AuK4Br2Cl (P2/m) / DFT (LDA) / formation energy -1.67 eV per atom
MgS2O6 (R3) / rVV10 / mean electron effective mass 0.77 electron masses
Zr4S7Te (R3m), on the lattice of Sn4S7Te / DFT-HSE06 / lowest optical phonon at the zone centre (negative if imaginary) 56.96 cm⁻¹
CdCu2GeS2Se2 (Fmm2) / DFT-PBEsol / formation energy -0.38 eV per atom
NbWS2Se2 (P-6m2) / DFT-r2SCAN / density of states within about 0.2 eV of the Fermi level 0.436 states/eV per atom
FeSbS (Pmn2_1) / WC / density of states within about 0.2 eV of the Fermi level 0.645 states/eV per atom / spin polarisation near the Fermi level -56.95 % / largest spin moment on one atom 0.589 μB
AlHg2CuSe4 (I-42m) / DFT-r2SCAN / formation energy -0.49 eV per atom
RhLaTe (F-43m) / DFT-r2SCAN / mean electron effective mass 0.37 electron masses
ZrKPO5 (C2/c) / DFT-HSE06 / calculated band gap 5.59 eV
K5AuO2Te (P4/mmm) / DFT-PBEsol / formation energy -1.07 eV per atom
Nb4S3Se5 (P3m1) / HSE06+D3(BJ) / formation energy -1.07 eV per atom
NbAlO4 (F-43m), on the lattice of GaNbO4 / BLYP / lowest optical phonon at the zone centre (negative if imaginary) 146.9 cm⁻¹
Au8Mo (I4/mmm) / DFT-PBEsol / transverse speed of sound in a polycrystal 1.072 km/s / elastic Debye temperature 141.5 K
VTiSi (P4/nmm), +1% uniaxial strain along [100] / r²SCAN+rVV10 / density of states within about 0.2 eV of the Fermi level 0.504 states/eV per atom
IrRu5CrTi (Amm2), at 12 GPa / DFT-PBEsol / density of states within about 0.2 eV of the Fermi level 0.981 states/eV per atom
InTiZr4 (P4/mmm) / DFT (LDA) / formation energy -0.11 eV per atom
MoReS3Te (P3m1), at 6 GPa / vdW-DF3-opt1 / volume 17.5 Å³ per atom
KH4WNS4 (I-4) / PET-MAD-S 1.6+D3(BJ) (machine-learned potential) (remark: without LO-TO splitting) / highest zone-center phonon frequency 3156 cm⁻¹
Cs3Ag2Cl2Br3 (I4/mmm), -1% uniaxial strain along [110] / DFT-r2SCAN / lowest optical phonon at the zone centre (negative if imaginary) 15.52 cm⁻¹ / mean electronic relative permittivity 2.892 / long-wavelength refractive index (mean over directions) 1.701
SrCu4P2 (R-3m) / DFT-PBEsol / elastic constant C33 153.7 GPa / elastic constant C44 34.86 GPa / Poisson's ratio (Hill average) 0.356 / longitudinal speed of sound in a polycrystal 4.790 km/s / transverse speed of sound in a polycrystal 2.267 km/s / elastic Debye temperature 306.5 K
monteponite (CdO), -2.25% biaxial strain in the (110) plane / PET-OMAD-S (machine-learned potential) / energy relative to the unstrained cell 8.195 meV/atom / mean in-plane stress, positive in tension -4.524 GPa
ZnV2O6 (C2), +0.75% biaxial strain in the (100) plane / DFT-PBEsol / calculated band gap 2.54 eV [experiment: unstrained ZnV2O6 (C2/m): band gap 2.09 eV (powder, diffuse reflectance)]
BiIn2Te (R-3m) / PET-OMat-S (machine-learned potential) / lowest optical phonon at the zone centre (negative if imaginary) 59.19 cm⁻¹
Sn2Rh (Fm-3m) / WC / formation energy -0.45 eV per atom